Calculated properties

formula & symmetry & case & theory & result & experiment \\
\hline
BaCu2GeS4 & I-42m & - & HSE06 hybrid DFT & calculated minimum direct band gap 1.95 eV & BaCu2GeS4 (P3121): band gap = 2.47 eV (powder) \\
LiCoFeF$_6$ & P4$_2$nm & - & r²SCAN+U & calculated minimum direct band gap 2.29 eV & - \\
Cd$_2$TeSe & R3m & - & HSE06 hybrid DFT & calculated minimum direct band gap 1.06 eV & - \\
KInTe$_2$ & I-4m2 & - & HSEsol & calculated minimum direct band gap 1.63 eV; ρ 4.80 g/cc & - \\
KBSe$_3$ & Cc & - & HSE06 hybrid DFT & calculated minimum direct band gap 2.49 eV & - \\
MgSiF$_6$ & R-3 & - & r²SCAN0 & calculated minimum direct band gap 11.91 eV; ρ 3.11 g/cc; decomposition energy ΔE$_d$ (compound minus competing phases) -72 meV/atom & - \\
gamma-Ag$_2$WO$_4$ & - & - & HSE06 hybrid DFT & calculated minimum direct band gap 3.31 eV & band gap = 3.21 eV (powder, diffuse reflectance) \\
(PHF$_2$)(PF$_3$) & P1 & - & HSE06 hybrid DFT & calculated minimum direct band gap 5.29 eV & - \\
KBiS$_2$ & R-3m & - & r2SCAN meta-GGA & calculated minimum direct band gap 2.10 eV & KBiS2 (alloy, Fm-3m): band gap = 1.23 eV (diffuse reflectance) \\
Cs$_3$KCl$_4$ & P4/mmm & - & HSE06 hybrid DFT & calculated minimum direct band gap 6.53 eV & - \\
K$_2$LiInP$_2$ & Ibam & - & HSE06 hybrid DFT & calculated minimum direct band gap 2.11 eV & - \\
α-PbO & P4/nmm & - & r²SCAN+rVV10 & calculated minimum direct band gap 2.66 eV & smallest direct gap = 2.84 eV (300 K, optical absorption) \\
CuAlTe$_2$ & I-42d & - & HSEsol & calculated minimum direct band gap 2.24 eV; calculated electronic band gap E$_g$ with SOC included 2.03 eV; ρ 5.35 g/cc; decomposition energy ΔE$_d$ (compound minus competing phases) -70 meV/atom & band gap = 2.06 eV, band gap = 2.06 eV (chalcopyrite, 300 K), density = 5.5 g/cm³ (chalcopyrite) \\
Pt4Se3Br2 & C2/c & - & HSE06 hybrid DFT & calculated minimum direct band gap 1.58 eV & - \\
KFeI$_4$ & P4/nbm & - & r²SCAN+rVV10 & calculated minimum direct band gap 1.22 eV & - \\
CoMnF$_4$ & C2/m & - & r²SCAN+U & calculated minimum direct band gap 3.20 eV & - \\
LiSrP & P6$_3$/mmc & - & r²SCANh & calculated minimum direct band gap 2.34 eV; ρ 3.14 g/cc; decomposition energy ΔE$_d$ (compound minus competing phases) -72 meV/atom & - \\
TlTaSI4 & C2 & - & HSE06 hybrid DFT & calculated minimum direct band gap 2.11 eV & - \\
Na$_2$Ag$_2$SnO$_4$ & C2/m & - & HSE06 hybrid DFT & calculated minimum direct band gap 2.71 eV & - \\
LiCr$_3$O$_8$ & Pnnm & - & r²SCAN+U & calculated minimum direct band gap 1.96 eV & - \\
RbAuBr$_2$ & Pnma & - & HSE06 hybrid DFT & calculated minimum direct band gap 4.20 eV & - \\
Hf2TiO6 & P21/c & no spin & HSE06 hybrid DFT & calculated minimum direct band gap 4.30 eV; ρ 8.46 g/cc & - \\
Mg$_3$AsN & Imma & - & HSE06 hybrid DFT & calculated minimum direct band gap 2.28 eV & - \\
AgBeSi$_3$P$_5$ & P1 & - & HSEsol & calculated minimum direct band gap 1.96 eV; ρ 3.32 g/cc & - \\
elpasolite Cs$_2$NaBiCl$_6$ & - & - & HSEsol & calculated minimum direct band gap 4.79 eV; ρ 3.73 g/cc; decomposition energy ΔE$_d$ (compound minus competing phases) -5 meV/atom & - \\
RbAgSe & P6$_3$/mmc & - & r2SCAN meta-GGA & calculated minimum direct band gap 0.57 eV & - \\
Mg$_3$CdS$_4$ & Pm-3m & - & HSEsol & calculated minimum direct band gap 2.23 eV; ρ 3.62 g/cc & - \\
Cs$_2$HfO$_3$ & Cmcm & - & B3LYP & calculated minimum direct band gap 5.56 eV; ρ 6.02 g/cc & - \\
NaAlS$_2$ & I4/mcm & - & HSEsol & calculated minimum direct band gap 4.60 eV; ρ 2.44 g/cc; decomposition energy ΔE$_d$ (compound minus competing phases) 33 meV/atom & - \\
Li2MgNiH4 & I-4 & - & HSE06 hybrid DFT & calculated minimum direct band gap 2.39 eV & - \\
Sb$_2$Te$_2$Se & R3m & - & HSE06 hybrid DFT & calculated minimum direct band gap 0.73 eV & Sb2Te2Se (alloy, R-3m): band gap = 0.24 eV (300 K, infrared transmission) \\
RbAuSe & Cmcm & - & HSEsol & calculated minimum direct band gap 2.85 eV; calculated electronic band gap E$_g$ with SOC included 2.47 eV; ρ 6.22 g/cc; decomposition energy ΔE$_d$ (compound minus competing phases) -39 meV/atom & - \\